DFT results

Crystal & Symmetry & experimental value & Method & Calculated band gap [eV] \\
\hline
TlInS$_2$-III & - & TlInS2 (C2/c): band gap = 2.2 eV (indirect) & HSE06 & 0.88 \\
Be1 O4 U1 & #141 & - & DD-r2SCANH with spin-orbit coupling & 2.40 \\
As1 Cu3 S4 & #31 & band gap = 1.24 eV & HSE06 & 1.34 \\
Mo1 O3 & #157 & Mo1 O3 (orthorhombic layered, Pnma): band gap = 3.0 eV & DD-r2SCANH with spin-orbit coupling & 4.18 \\